Comparing methods with experiment: volume

ZrCuHg2 (F-43m)
- calculated, PET-MAD-S 1.6 (machine-learned potential): 18.68 Å³/atom
- calculated, r²SCAN: 18.73 Å³/atom
- calculated, PBE: 19.23 Å³/atom
- calculated, PBEsol: 18.19 Å³/atom
- experiment: 21.07 Å³/atom (diffraction)

KScP2O7 (P21/c)
- calculated, r²SCAN: 14.22 Å³/atom
- experiment: 14.15 Å³/atom (293 K, diffraction)

C7H6ClNS (P-1)
- calculated, r2SCAN+rVV10: 11.02 Å³/atom
- experiment: 11.88 Å³/atom (294 K, diffraction)

YbMnGe (Pnma)
- calculated, r²SCAN: 20.03 Å³/atom
- experiment: 20.85 Å³/atom (diffraction)

cubic NiSe2
- calculated, r²SCAN: 18.31 Å³/atom
- calculated, LAK: 19.95 Å³/atom
- calculated, BEEF-vdW: 18.16 Å³/atom
- calculated, revTPSS: 16.68 Å³/atom
- calculated, LDA: 16.05 Å³/atom
- calculated, HSE06: 18.78 Å³/atom
- calculated, PBE0: 18.79 Å³/atom
- calculated, PBEsol: 16.48 Å³/atom
- experiment: 17.67 Å³/atom (diffraction)
- experiment: 17.65 Å³/atom (diffraction)

C3H7N3O5 (C2/c)
- calculated, r2SCAN+rVV10: 8.41 Å³/atom
- experiment: 8.93 Å³/atom (150 K, diffraction)
- experiment: 8.88 Å³/atom (100 K, diffraction)

Ni(NH3)4(SCN)2 (C2/m)
- calculated, r2SCAN+rVV10: 10.44 Å³/atom
- experiment: 10.89 Å³/atom (diffraction)

Mg2Ir5SiB2 (P4/mbm)
- calculated, PBEsol: 12.52 Å³/atom
- calculated, PBE: 12.86 Å³/atom
- calculated, r²SCAN: 12.61 Å³/atom
- experiment: 12.56 Å³/atom (diffraction)

Mn2(HPO3)F2 (Pnma)
- calculated, r2SCAN+U: 11.93 Å³/atom
- experiment: 11.86 Å³/atom (100 K, diffraction)

EuC2O2N2 (R3c)
- calculated, r²SCAN: 11.93 Å³/atom
- experiment: 12.14 Å³/atom (293 K, diffraction)

orthorhombic ZnSb (Pbca)
- calculated, MS2: 23.69 Å³/atom
- calculated, PBE: 25.22 Å³/atom
- calculated, LDA: 23.14 Å³/atom
- calculated, PBE0: 24.62 Å³/atom
- calculated, HSE06: 24.69 Å³/atom
- calculated, PBEsol: 23.8 Å³/atom
- calculated, vdW-DF3-opt2: 24.59 Å³/atom
- calculated, PET-OMat-S (machine-learned potential): 25.25 Å³/atom
- experiment: 24.41 Å³/atom (diffraction)

gamma-glycine (C2H5O2N) (P31)
- calculated, rVV10: 7.749 Å³/atom
- calculated, r2SCAN+D3(BJ): 7.524 Å³/atom
- calculated, r2SCAN+rVV10: 7.47 Å³/atom
- calculated, HSE06+D3: 7.66 Å³/atom
- calculated, MACE-MPA-0+D3(BJ) (machine-learned potential): 8.152 Å³/atom
- experiment: 7.78 Å³/atom (153 K, diffraction)

CsOH·3H2O (P21/c)
- calculated, r2SCAN+rVV10: 10.17 Å³/atom
- experiment: 10.76 Å³/atom (diffraction)

Hf2Ga (I4/mcm)
- calculated, PET-OMat-S (machine-learned potential): 19.82 Å³/atom
- calculated, PBEsol: 19.13 Å³/atom
- calculated, r2SCAN+rVV10+SOC: 19.34 Å³/atom
- calculated, LDA: 18.66 Å³/atom
- calculated, r2SCAN+rVV10: 19.37 Å³/atom
- calculated, PET-MAD-S 1.6 (machine-learned potential): 19.54 Å³/atom
- calculated, r²SCAN: 19.58 Å³/atom
- calculated, PBE: 19.88 Å³/atom
- experiment: 19.74 Å³/atom (diffraction)

CsAlF4 (P-62m)
- calculated, r²SCAN: 16.03 Å³/atom
- calculated, r2SCAN+rVV10: 15.61 Å³/atom
- experiment: 16.12 Å³/atom (diffraction)

Ir6Sn5B2 (P-62m)
- calculated, r²SCAN: 16.5 Å³/atom
- calculated, LDA: 16.04 Å³/atom
- calculated, r2SCAN+rVV10: 16.35 Å³/atom
- calculated, PBE: 16.91 Å³/atom
- experiment: 16.18 Å³/atom (diffraction)